First-principles data

tetragonal Sc₃RuAg₂ in P4/mmm, tetragonal, lattice parameters set to Sc₃RuPt₂ values | WC | average DOS within approximately ±0.2 eV of the Fermi level: 0.631 states/eV per atom
VMoIrRh in Pmmm | HSEsol | average DOS within approximately ±0.2 eV of the Fermi level: 0.643 states/eV per atom | Fermi velocity averaged over the Fermi surface: 6.251 10⁵ m/s
tetragonal SrYSi in I4/mmm, tetragonal, lattice parameters set to SrYGa values | BEEF-vdW | average DOS within approximately ±0.2 eV of the Fermi level: 0.794 states/eV per atom
trigonal TiSnTaSe₆ in P3m1, trigonal | LDA (VWN) | average DOS within approximately ±0.2 eV of the Fermi level: 0.351 states/eV per atom
AgSc2In in P4/mmm, on the lattice of MgSc2In | BEEF-vdW | average DOS within approximately ±0.2 eV of the Fermi level: 1.248 states/eV per atom | Fermi velocity averaged over the Fermi surface: 2.765 10⁵ m/s
orthorhombic Sr₃Fe₂O₅ in Immm, orthorhombic, at a pressure of 4 GPa | r2SCAN+rVV10 | average DOS within approximately ±0.2 eV of the Fermi level: 0.220 states/eV per atom | spin polarization around the Fermi energy: -66.69 % | largest atomic spin magnetic moment: 3.212 Bohr magnetons; vs observed: Sr3Fe2O5 (Immm): ordered moment 2.76 μB (for Fe, at 1.4 K, by neutron diffraction, on a powder)
rhombohedral Nb₂AlC in R3̄m, rhombohedral, biaxially strained by +3% in the (0001) plane, cell otherwise fixed | r2SCAN+D3(BJ) | average DOS within approximately ±0.2 eV of the Fermi level: 0.524 states/eV per atom | Fermi velocity averaged over the Fermi surface: 4.388 10⁵ m/s | strain energy Es: 31.56 meV per atom | average in-plane normal stress (+ tensile, − compressive): 10.98 GPa
monoclinic Sc₃Se₂S₂ in C2/m, monoclinic, +3% equibiaxial strain in (001) | vdW-DF-C09 | average DOS within approximately ±0.2 eV of the Fermi level: 0.325 states/eV per atom